At the PBEsol level, O3-NaRhO₂ shows a lattice parameter along the a axis of 3.126 Å, a cell length c of 15.27 Å, a ρ of 6.088 g/cc and an average nearest-neighbour interatomic distance of 2.141 Å. In the lab, it shows a = 3.097, c = 15.527 Å (diffraction).
At the r²SCAN level, A15 Nb3Sn [Pm-3n] shows a lattice parameter along the a axis of 5.302 Å, a ρ of 8.856 g/cc, an average nearest-neighbour interatomic distance of 2.729 Å and an average bond length from Sn to its 12 closest atoms of 2.964 Å. Experimentally, it has a = 5.289 Å (A15, stoichiometric composition) and a density of 8.95 g/cm³ (Cr3Si type).
At the PBE+D3(BJ) level, SnF4 [I4/mmm] shows a lattice parameter along the a axis of 4.135 Å, a cell length c of 8.104 Å, a ρ of 4.667 g/cc and an average nearest-neighbour interatomic distance of 1.970 Å. When it is measured, a = 4.048, c = 7.93 Å (SnF4 type) and the density is 4.78 g/cm³ (tetragonal, 298 K).
At the PBEsol level, AuCu3-type YSn₃ [Pm3̄m, cubic] shows a lattice parameter along the a axis of 4.645 Å, a ρ of 7.372 g/cc, an average nearest-neighbour interatomic distance of 3.285 Å and an average bond length from Y to its 12 closest atoms of 3.285 Å. When it is measured, a = 4.667 Å (experimental value quoted from Kawashima et al.).
At the PBEsol level, shandite-type Rh₃Sn₂S₂ shows a lattice parameter along the a axis of 5.628 Å, a cell length c of 13.28 Å, a ρ of 8.347 g/cc and an average nearest-neighbour interatomic distance of 2.431 Å. Measurements on Rh3Sn2S2 (R-3m) find a = 5.612 Å (293 K, X-ray diffraction) and a density of 8.243 g/cm³ (trigonal, X-ray density).
According to PBEsol, fluorite-type PtGa2 [Fm-3m] has a lattice parameter along the a axis of 5.920 Å, a ρ of 10.71 g/cc and an average nearest-neighbour interatomic distance of 2.564 Å. Experimentally, it has a = 5.92 Å (fluorite, 298 K).
At the PBEsol level, potassium chloride (KCl) shows a lattice parameter along the a axis of 6.247 Å, a ρ of 2.031 g/cc, an average nearest-neighbour interatomic distance of 3.124 Å and an average bond length from K to its 6 closest atoms of 3.124 Å. Experiment gives KCl (Fm-3m) a = 6.293 Å (sylvite, rock salt, 298 K, X-ray diffraction) and a density of 1.984 g/cm³ (cubic, specific gravity).
At the PBEsol level, YGa₂ [P6/mmm, hexagonal] shows a lattice parameter along the a axis of 4.160 Å, a cell length c of 4.046 Å, a ρ of 6.253 g/cc, an average nearest-neighbour interatomic distance of 2.648 Å, a minimum first-shell coordination distance d_min of Ga of 2.402 Å and a distance from Ga to its farthest first-shell neighbor of 2.402 Å. Experiment gives YGa2 (P6/mmm) a = 4.2, c = 4.1 Å.
According to PBEsol, BeZnS₂ [R3m, rhombohedral] (+0.5% [0001] uniaxial strain) has a lattice parameter along the a axis of 3.603 Å, a cell length c of 17.85 Å, a ρ of 3.437 g/cc, an average nearest-neighbour interatomic distance of 2.155 Å, a minimum first-shell coordination distance d_min of Be of 2.085 Å and a distance from Be to its farthest first-shell neighbor of 2.177 Å.
At the PBEsol level, TiNiSi [F-43m] shows a lattice parameter along the a axis of 5.515 Å, a ρ of 5.331 g/cc, an average nearest-neighbour interatomic distance of 2.388 Å, a minimum first-shell coordination distance d_min of Ni of 2.388 Å and a distance from Ni to its farthest first-shell neighbor of 2.388 Å.
According to r²SCAN, beta-lithium antimonide (-1% [111] uniaxial strain) has a lattice parameter along the a axis of 6.511 Å, a ρ of 3.432 g/cc, an average nearest-neighbour interatomic distance of 2.799 Å, a minimum first-shell coordination distance d_min of Li of 2.798 Å, a distance from Li to its farthest first-shell neighbor of 2.826 Å and an average strain perpendicular to the loading direction of 0.018 %. In the lab, unstrained Li3Sb (β, BiF3 type, Fm-3m) shows a = 6.572 Å (low-temperature phase, below 923 K). In the lab, unstrained Li3Sb (β, Fm-3m) shows a density of 3.29 g/cm³.
At the PBEsol level, rock-salt titanium carbide shows a lattice parameter along the a axis of 4.293 Å, a ρ of 5.027 g/cc, an average nearest-neighbour interatomic distance of 2.146 Å and an average bond length from C to its 6 closest atoms of 2.146 Å. In the lab, it shows a = 4.329 Å (fcc) and a density of 4.9 g/cm³ (fibre).
At the PBEsol level, ε-dititanium nitride shows a lattice parameter along the a axis of 4.903 Å, a cell length c of 3.003 Å, a ρ of 5.050 g/cc, an average nearest-neighbour interatomic distance of 2.058 Å, a minimum first-shell coordination distance d_min of N of 2.058 Å and a distance from N to its farthest first-shell neighbor of 2.059 Å. Experiment gives it a = 4.945, c = 3.034 Å (rutile) and a density of 4.913 g/cm³ (X-ray density).
According to PBEsol, wurtzite zinc selenide has a lattice parameter along the a axis of 3.980 Å, a cell length c of 6.540 Å, a ρ of 5.345 g/cc, an average nearest-neighbour interatomic distance of 2.441 Å, a minimum first-shell coordination distance d_min of Zn of 2.441 Å and a distance from Zn to its farthest first-shell neighbor of 2.446 Å. As measured, it has a = 4, c = 6.54 Å (wurtzite, 300 K) and a density of 5.26 g/cm³ (wurtzite, 300 K).
At the rev-vdW-DF2 level, carbon (C) [R3̄m, rhombohedral] (under 2 GPa pressure) shows a lattice parameter along the a axis of 2.461 Å, a cell length c of 19.64 Å, a ρ of 2.324 g/cc, an average nearest-neighbour interatomic distance of 1.421 Å, a minimum first-shell coordination distance d_min of C of 1.421 Å and a distance from C to its farthest first-shell neighbor of 1.421 Å. In experiments on C (phase not stated) at ambient pressure, the density is 2.3 g/cm³ (carbon whiskers).
According to PBEsol, aluminum antimonide (AlSb) has a lattice parameter along the a axis of 6.156 Å, a ρ of 4.236 g/cc, an average nearest-neighbour interatomic distance of 2.665 Å, a minimum first-shell coordination distance d_min of Sb of 2.665 Å and a distance from Sb to its farthest first-shell neighbor of 2.665 Å. In the lab, it shows a = 6.136 Å (zincblende, 298 K) and a density of 4.22 g/cm³ (zincblende).